Benchmark for LuRuB2 (Pnma)

### Debye temperature
| source | value | notes |
|---|---|---|
| expt. | 487 K | from the low-temperature heat capacity |
| r2SCAN | 501 K | calculated |

### Volume
| source | value | notes |
|---|---|---|
| expt. | 11.93 Å³/atom | diffraction |
| PBEsol | 11.64 Å³/atom | calculated |
| r2SCAN | 11.86 Å³/atom | calculated |
| PBE | 12 Å³/atom | calculated |

### Band gap
| source | value | notes |
|---|---|---|
| expt. | 0 eV | orthorhombic LuRuB2 type, a metal, no gap |
| r2SCAN | 0.00 eV | calculated |
| PBE | 0.00 eV | calculated |
| PBEsol | 0.00 eV | calculated |